With TPSSh, we obtain for AlIn2Sc4N7 (No. 44) a calculated width of the largest electronic gap close to EF of 2.001 eV and a calculated energy gap between occupied and unoccupied states of 2.001 eV.

With HSE06, we obtain for Ge2TeS2 (No. 9) a calculated width of the largest electronic gap close to EF of 2.163 eV and a calculated energy gap between occupied and unoccupied states of 2.163 eV.

Calculations on ordered MgS0.25Te0.75 (No. 31) with HSE06 yield a calculated width of the largest electronic gap close to EF of 3.271 eV and a calculated energy gap between occupied and unoccupied states of 3.271 eV.

With r2SCAN, we obtain for Ga4HgP4Se (No. 8) a calculated width of the largest electronic gap close to EF of 1.206 eV and a calculated energy gap between occupied and unoccupied states of 1.206 eV.

Calculations on Br substituting for O (next to 3 Ca and 3 Sr) in SrCa2O3 (P-3m1) (1 in 12) with HSE06 yield a calculated width of the largest electronic gap close to EF of 4.476 eV and a calculated energy gap between occupied and unoccupied states of 0.000 eV.

Calculations on Cd4BeTe5 (No. 82) with DD-r2SCANH yield a calculated width of the largest electronic gap close to EF of 2.277 eV and a calculated energy gap between occupied and unoccupied states of 2.277 eV.

Calculations on a neutral hafnium interstitial (Hf(i)) in HfCuTlSe3 (No. 63) (36-atom host supercell) with HSE06 yield a calculated width of the largest electronic gap close to EF of 0.888 eV.

In experiments on undoped Mo3Se4 (Chevrel phase, R-3), the band gap is 0 eV (a metal, no gap). Calculations on a tellurium atom occupying a selenium lattice site (TeSe) (3-fold site) in Mo3Se4 (No. 148) (with 6.25% tellurium) with HISS yield a calculated width of the largest electronic gap close to EF of 1.570 eV and a calculated energy gap between occupied and unoccupied states of 0.112 eV.

Experiment gives undoped AgInTe2 (I-42d) a band gap of 0.96 eV. Calculations on a neutral tellurium vacancy (VTe) in silver indium ditelluride (No. 115) (32-atom host supercell) with r2SCANh+SOC yield a calculated width of the largest electronic gap close to EF of 0.740 eV and a calculated energy gap between occupied and unoccupied states of 0.740 eV.

With HSE06, we obtain for an arsenic atom occupying a tellurium lattice site (AsTe) (next to 2 Mg and 2 Zn) in ordered Mg0.25Zn0.75S0.5Te0.5 (No. 6) (with 12.5% arsenic) (remark: doubtful) a calculated width of the largest electronic gap close to EF of 0.858 eV, a net spin magnetisation per cell of 0.999 μB and a maximum local spin moment of 0.287 μB.

In experiments on InSe (R3m), the band gap is 1.35 eV (layered bulk crystal, polytype not specified, optical transmission). Calculations on γ-indium(II) selenide (No. 160) with DD-r2SCANH yield a calculated width of the largest electronic gap close to EF of 1.385 eV and a calculated energy gap between occupied and unoccupied states of 1.385 eV.

With HSE06, we obtain for Ga3PAs2 (No. 21) a calculated width of the largest electronic gap close to EF of 1.797 eV and a calculated energy gap between occupied and unoccupied states of 1.797 eV.

With LDA, we obtain for a potassium atom occupying a thallium lattice site (KTl) in Sn2TlBr5 (No. 69) (1 out of 4) a calculated width of the largest electronic gap close to EF of 2.148 eV and a calculated energy gap between occupied and unoccupied states of 2.148 eV.

With HSE06+D3(BJ), we obtain for a neutral sulfur interstitial (S(i)) in NbS2F2 (No. 2) (30-atom host supercell) a calculated width of the largest electronic gap close to EF of 2.430 eV and a calculated energy gap between occupied and unoccupied states of 2.430 eV.

Experimentally, undoped Ba2OTe (P4/nmm) has a band gap of 2.93 eV (single crystal, optical absorption edge). With HLE16, we obtain for an antimony atom occupying a tellurium lattice site (SbTe) in Ba2OTe (No. 129) (with 25% antimony) a calculated width of the largest electronic gap close to EF of 1.292 eV and a calculated energy gap between occupied and unoccupied states of 0.677 eV.

With DSH, we obtain for a neutral zinc-on-cadmium antisite defect (ZnCd) (site 1 of 2) in Zn4Cd2MgO7 (No. 8) (42-atom host supercell) a calculated width of the largest electronic gap close to EF of 3.148 eV and a calculated energy gap between occupied and unoccupied states of 3.148 eV.

Experimentally, undoped CdGa2O4 (Fd-3m) has a band gap of 3.5 eV (powder, diffuse reflectance). Calculations on a chlorine atom occupying an oxygen lattice site (ClO) (site 1 of 3) in cadmium gallium oxide (No. 40) (1 out of 24) with LDA yield a calculated width of the largest electronic gap close to EF of 1.043 eV and a calculated energy gap between occupied and unoccupied states of 0.000 eV.

When undoped Si (4-layer polytype, P63/mmc) is measured, the band gap is 1.2 eV (optical transmission). Calculations on substitutional vanadium in hexagonal diamond elemental silicon (1 out of 36) with PBEsol (remark: doubtful: the moment doesn't fit the electron count, so bands are partly filled on this k-mesh) yield a calculated width of the largest electronic gap close to EF of 0.274 eV and a calculated energy gap between occupied and unoccupied states of 0.000 eV.

With r2SCAN+D4, we obtain for a selenium atom occupying a chlorine lattice site (SeCl) in ZnN4H8Cl2 (No. 12) (1 out of 6) a calculated width of the largest electronic gap close to EF of 3.784 eV and a calculated energy gap between occupied and unoccupied states of 0.383 eV.

With LAK, we obtain for a mercury atom occupying a silver lattice site (HgAg) in AgSr2O2Br (No. 166) (1 out of 4) a calculated width of the largest electronic gap close to EF of 1.668 eV and a calculated energy gap between occupied and unoccupied states of 0.770 eV.

With HSE06, we obtain for a calcium atom occupying a zinc lattice site (CaZn) in monoclinic zinc tungsten oxide (1 out of 4) a calculated width of the largest electronic gap close to EF of 4.804 eV and a calculated energy gap between occupied and unoccupied states of 4.804 eV.

Calculations on Ga13Si2Al5B5As25 (No. 8) (middle impurity pair) with vdW-DF-cx yield a calculated width of the largest electronic gap close to EF of 0.830 eV and a calculated energy gap between occupied and unoccupied states of 0.000 eV.

With r2SCANh, we obtain for P substituting for As in Cs2SrCdAs2 (P-4m2) (1 in 16) a calculated width of the largest electronic gap close to EF of 1.429 eV and a calculated energy gap between occupied and unoccupied states of 1.429 eV.

With TM, we obtain for Sb substituting for Te (site 6 of 7) in W4STe7 (Pm) (1 in 14) a calculated width of the largest electronic gap close to EF of 0.502 eV and a calculated energy gap between occupied and unoccupied states of 0.000 eV.

With HSE06, we obtain for a selenium atom occupying an arsenic lattice site (SeAs) (site 1 of 2) in Al3PAs2 (No. 186) (1 out of 16) a calculated width of the largest electronic gap close to EF of 1.855 eV and a calculated energy gap between occupied and unoccupied states of 0.000 eV.

In experiments on YNbO4 (C2/c), the optical gap is 4.4 eV (at an unstated temperature, from Tauc plots of transmittance, on a single crystal). With HSE06, we obtain for a rhodium atom occupying a niobium lattice site (RhNb) in monoclinic yttrium orthoniobate (1 out of 4) (remark: doubtful) a calculated width of the largest electronic gap close to EF of 1.734 eV.

Calculations on PtBa4O6 (No. 167) with evGW@r2SCAN yield a calculated width of the largest electronic gap close to EF of 3.337 eV and a calculated energy gap between occupied and unoccupied states of 3.337 eV.

With HSE06, we obtain for a ruthenium atom occupying a niobium lattice site (RuNb) in M-fergusonite lutetium orthoniobate (with 25% ruthenium) a calculated width of the largest electronic gap close to EF of 1.951 eV, a calculated energy gap between occupied and unoccupied states of 1.951 eV, a net spin magnetisation per cell of 1 μB and a maximum local spin moment of 0.555 μB.

Calculations on the neutral hydrogen interstitial (H(i)) in monocalcium gallate (No. 227) (28-atom host supercell) with PBEsol (remark: doubtful: the cells may differ in a second way, such as a distortion that only some of them made, so their differences needn't come from the stated change) yield a calculated width of the largest electronic gap close to EF of 2.510 eV and a calculated energy gap between occupied and unoccupied states of 0.000 eV.

Calculations on an iron atom occupying a rhodium lattice site (FeRh) (site 2 of 2) in RhSi3As2 (No. 1) (1 out of 6) with HSE06 yield a calculated width of the largest electronic gap close to EF of 0.923 eV, a calculated energy gap between occupied and unoccupied states of 0.923 eV, a net spin magnetisation per cell of 1 μB and a maximum local spin moment of 1.731 μB.

Calculations on a neutral oxygen vacancy (VO) (site 2 of 2) in Sc2LuYO6 (No. 146) (40-atom host supercell) with r2SCAN yield a calculated width of the largest electronic gap close to EF of 3.106 eV and a calculated energy gap between occupied and unoccupied states of 1.560 eV.

Calculations on a tellurium atom occupying a selenium lattice site (TeSe) in a sheet of Mg2SeI2 (1 out of 9) with HISS yield a calculated width of the largest electronic gap close to EF of 3.893 eV and a calculated energy gap between occupied and unoccupied states of 3.893 eV.